First-principles data

Within PET-MAD-S 1.6 (machine-learned potential), an aluminum dopant on a gallium site in InGaAs2 (indium gallium arsenide) in P3m1, #156 (under -1.5% of biaxial strain in the (0001) plane, 1 in 9) is found to have a substitution energy E_sub of -0.35 eV.
A 2D form of 3R-molybdenum disulfide in R3m, #160 (1 layer) was studied in r²SCAN+rVV10, where its ionization potential equals 6.13 eV. Measurements on MoS2 (2H monolayer, P63/mmc) find an ionisation energy of 6.02 eV (monolayer, UPS).
Within DFT (PBE), the (11-20) face of GaAlN2 (gallium aluminum nitride) in P3m1, #156 (4.7 Å film) is found to have an ionization potential of 5.44 eV.
Within DFT (PBEsol), the (10-10) face of Pb4S3Se in R-3m, #166 (3.6 Å film) is found to have an ionization potential of 4.50 eV.
MgCd2ZnS4 (magnesium cadmium zinc sulfide) in Pm, #6 was studied in TPSS, where its calculated largest energy gap near the Fermi level equals 1.910 eV and its calculated energy gap between occupied and unoccupied states equals 1.910 eV.
Within DFT (PBE), the (100) face of TeSe in C2, #5 (22.3 Å film) is found to have an electron affinity of 4.64 eV.
The (11-20) face of AlGaNP in P3m1, #156 (3.5 Å film) was studied in WC, where its electron affinity equals 3.07 eV.
Within optB88-vdW, a neutral Ga-on-Te antisite (site 2 of 3) in monoclinic GaTe in C2/m (36-atom cell, Ga-rich) (remark: doubtful: it includes the strain energy of another functional's geometry) is found to have an E_f of 0.93 eV.
Within PW91, Zr substituting for Lu in B2 LuAu in Pm-3m (6.25% Zr) is found to have a density of states N(E) averaged over approximately EF ± 0.4 eV of 0.591 states/eV per atom.
HAlO2 in Pmn21 was studied in HSE06@PBE, where its calculated largest energy gap near the Fermi level equals 7.983 eV and its calculated energy gap between occupied and unoccupied states equals 7.983 eV.
Within PBE+D3, MgZnCl4 in P2/m is found to have a directionally averaged hole effective mass (harmonic mean) of 1.399 m₀.
A gold dopant on a silver site (site 3 of 3) in Ag-Cu-Al compound AgCuAl3 in P3m1, #156 (1 in 9) was studied in DFT (PBEsol), where its density of states N(E) averaged over approximately EF ± 0.4 eV equals 0.303 states/eV per atom.
Sb substituting for Co in CoSe in P-3m1 (1 in 18) was studied in r2SCAN meta-GGA (remark: doubtful), where its net spin magnetic moment per cell equals 21.79 μB.
The (110) face of cubic aluminum antimonide (13.1 Å film) was studied in HSE06 hybrid DFT, where its electron affinity equals 4.03 eV. Experiment gives the (110) surface of AlSb (F-43m) an electron affinity of 3.6 eV (single crystal, (110) face, 300 K).
The (11-20) surface of Pb2CGe in R3m (4.0 Å film) was studied in DFT (PBEsol), where its average nearest-neighbor distance equals 2.333 Å, its slab thickness d between the centres of the outermost atoms equals 3.278 Å and its separation of the closest pair of atoms equals 2.190 Å.
A neutral tungsten vacancy (next to 2 S and 4 Se) in Mo3W2S3Se7 in Cm, #8 (30-atom cell, from the pure elements) was studied in optB88-vdW (remark: doubtful: it includes the strain energy of another functional's geometry), where its E_f equals 4.93 eV.
The (001) surface of zabuyelite (Li2CO3) in C2/c (8.7 Å film) was studied in DFT (PBEsol), where its electron affinity equals 0.70 eV.
The (100) face of Cu3SbSe4 in I-42m, #121 (5.7 Å film) was studied in r2SCAN meta-GGA (remark: doubtful: it includes the strain energy of another functional's geometry), where its surface energy per unit area equals 0.57 J/m^2.
CrCoS2Br2 in Pmm2, #25 was studied in rev-vdW-DF2 (remark: doubtful), where its density of states N(E) averaged over approximately EF ± 0.2 eV equals 0.204 states/eV per atom and its spin polarisation of the electronic states near the Fermi level equals 34.22 %.
Within DFT (PBEsol), the (11-20) face of delta1-molybdenum mononitride (8.5 Å film) is found to have a DOS at EF of 0.707 states/eV per atom.
Within optB88-vdW, the Ta-Nb-Ru-Co compound TaNbRu3Co3 in P4mm, #99 is found to have a density of states N(E) averaged over approximately EF ± 0.4 eV of 1.113 states/eV per atom.
Within DFT-LDA, a 2D form of Ge4H is found to have a calculated band-gap energy of 0.00 eV.
Within HSE06 hybrid DFT, the (001) face of TiPtSi (titanium platinum silicide) in Pnma, #62 (18.3 Å film) is found to have a calculated band-gap energy of 0.00 eV.
The (11-20) surface of PbSiGe2 in P3m1 (6.3 Å film) was studied in DFT-LDA, where its workfunction equals 4.94 eV.